First-principles data

Within DFT-PBE, SrRu₆AlAs₃ (P6̄m2, no. 187) is found to have a mean atomic volume of 15.9 A^3/atom.

CuAuBr4 (P31m) was studied in r2SCAN+D4, where its mean atomic volume equals 31.4 A^3/atom.

Hf₄CuAl₂ (Cmmm, no. 65) was studied in DFT-r2SCAN, where its mean atomic volume equals 18.3 A^3/atom.

Within DFT-PBE, Pd3P2S8 (P-3m1) is found to have a mean atomic volume of 26.7 A^3/atom. When Pd3P2S8 (P-3m1) is measured, the volume is 22.54 Å³/atom (diffraction).

Within DFT-r2SCAN, SrNi₅ (Cmcm, no. 63) is found to have a mean atomic volume of 15.1 A^3/atom.

LiGdSe₂ (R3̄m, no. 166) was studied in DFT-r2SCAN, where its mean atomic volume equals 23.7 A^3/atom.

NaEuO2 (I41/amd) was studied in DFT-r2SCAN, where its mean atomic volume equals 14.4 A^3/atom.

Within DFT-PBE, CrRhPt2 (P4/mmm) is found to have a mean atomic volume of 14.5 A^3/atom.

Within r2SCAN+D4, (S₂Cl₂)(POCl₃) (P1, no. 1) is found to have a mean atomic volume of 27.6 A^3/atom.

Within DFT-r2SCAN, La₂CrRuO₆ (P2₁/c, no. 14) is found to have a mean atomic volume of 12.2 A^3/atom.

Sr2TaMoO6 (Fm-3m) was studied in r2SCAN+U, where its mean atomic volume equals 13.3 A^3/atom.

Within r2SCAN+rVV10, KTl₄O₂I (P2₁/m, no. 11) is found to have a mean atomic volume of 26.5 A^3/atom.

CuB₃As₂S₂ (P4̄m2, no. 115) was studied in DFT-r2SCAN, where its mean atomic volume equals 14.0 A^3/atom.

Within DFT-r2SCAN, Cr₂V₃Se₆ (P312, no. 149) is found to have a mean atomic volume of 19.1 A^3/atom.

Within r2SCAN+U, MnHPO₄ (C2/c, no. 15) is found to have a mean atomic volume of 10.8 A^3/atom.

CuZn2InSe4 (I-42m) was studied in r2SCAN+rVV10, where its mean atomic volume equals 23.3 A^3/atom.